At the r2SCAN+rVV10 level, TmAgTe2 (102) (#113) shows a surface energy of 0.61 J/m².
At the r2SCAN+rVV10 level, LaNiI (0001) (#164) shows a semilocal electron affinity of 4.51 eV and a semilocal ionisation energy of 4.67 eV.
At the r²SCAN level, PrCrGe3 (10-10) (#194) (remark: perhaps lowered by a distortion) shows a surface energy of 0.97 J/m².
According to BEEF-vdW, on RPBE's structures, SrAuGa6 (001) (#123) (slab: large) (remark: relaxed again to a volume 8% larger than its try's) has an adsorption energy of O by BEEF-vdW of -1.00 eV.
At the r2SCAN, against HSE06's band edges level, the Sb_V defect in Wadsley–Roth Nb9VO25 shows a defect's donor level, below the conduction-band bottom of 2.25 eV and a defect's deepest level, from the nearer band edge of 1.26 eV.
According to r2SCAN+rVV10, In24CrAs7Te24 (#8) has a net moment of 0.00 μB per atom.
According to r2SCAN+D4, MoTeSe (#62) has a calculated band gap of 1.00 eV.
At the r2SCAN, against HSE06's band edges level, the Se_i defect in MgHgSi2P4 (#82) shows a defect's donor level, below the conduction-band bottom of 1.39 eV and a defect's deepest level, from the nearer band edge of 0.81 eV.
According to r2SCAN+rVV10, Ba4LaIn4Bi5 (#104) has a mean energy of a set of vacancies of 1.53 eV.
According to r2SCAN+rVV10, Li4MgSb2 (#166) has a net moment of 0.00 μB per atom.
At the r²SCAN level, PrZrO2N (P21/c) (remark: 4f moments left out) shows a net moment of 0.00 μB per atom.
According to r²SCAN, MgBeSe2 (120) (#33) has a surface energy of 0.47 J/m².
According to LDA, the (10-10) surface of Er3CuAl3Si2 (P-62m) has a work function of 3.27 eV.
At the r²SCAN level, Hf2AlN MAX phase (#194) shows a density of 10.57 g/cm³, a cohesive energy of 6.45 eV/atom and a states at Fermi level of 0.319 per eV per atom.
At the r2SCANh level, Zn8In8Al7BO32 (#42) shows a volume of 11.2 Å³ per atom.
At the r²SCAN level, FeNi15Sb4 (P4/mmm) shows a volume of 12.2 Å³ per atom.
At the r²SCAN level, ZnTiNb2O8 (#15) shows a density of 5.35 g/cm³, an energy above competing phases of 5 meV/atom and a cohesive energy of 6.27 eV/atom.
At the HSE06 level, LuAg16Ga7B8Se32 (#82) shows an energy of formation of -0.40 eV per atom.
At the r²SCAN level, La3AsN2 (Pmmn) shows an energy of formation of -1.58 eV per atom.
According to r2SCANh, Ba8Sr7MgTi16O48 (#139) has a calculated band gap of 3.08 eV.
According to r²SCAN, AlSiCN (P3m1) has an energy of formation of -0.93 eV per atom.
At the r2SCAN+rVV10 level, orthorhombic perovskite SmScO3 shows a volume of 12.6 Å³ per atom. When it is measured, the volume is 12.70 Å³/atom (diffraction).
At the r2SCAN+U level, Mg24Zn4Ni3GeO32 (#139) shows a volume of 9.5 Å³ per atom.
At the r²SCAN level, Cs2NiO2 (#139) shows a bulk modulus of 26 GPa.
According to r²SCAN, Ba2PtCu (#160) has a volume of 37.0 Å³ per atom.
According to r²SCAN, Pd3Bi2P (#36) has a density of 10.74 g/cm³, an energy above competing phases of 43 meV/atom, a cohesive energy of 3.70 eV/atom and a states at Fermi level of 0.37 per eV per atom.
At the r2SCANh level, ordered AlAs0.5P0.5 (#115) shows a calculated least direct gap of 2.28 eV, a density of 3.08 g/cm³ and an energy above competing phases of 8 meV/atom.
At the r²SCAN level, HgSnAs2 (100) (#122) (remark: on (100), C next to Hg, H to Sn) shows a barrier to splitting adsorbed CH4 in r2SCAN of 2.19 eV, a barrier to splitting gaseous CH4 in r2SCAN of 2.078 eV and a transition-state energy for splitting CH4 in r2SCAN of 2.08 eV.
According to r²SCAN, γ-Pt2Zn11 (without spin polarization) has a volume of 14.2 Å³ per atom.
According to HSE06+D3, Pb23MgO24 (#38) has a net moment of 0.00 μB per atom.
At the B3LYP level, AlSn15O32 (#69) shows a density of 6.59 g/cm³ and an energy above competing phases of 45 meV/atom.
According to r²SCAN, Nb6Pd7 (0001) (#166) has a surface energy of 1.65 J/m².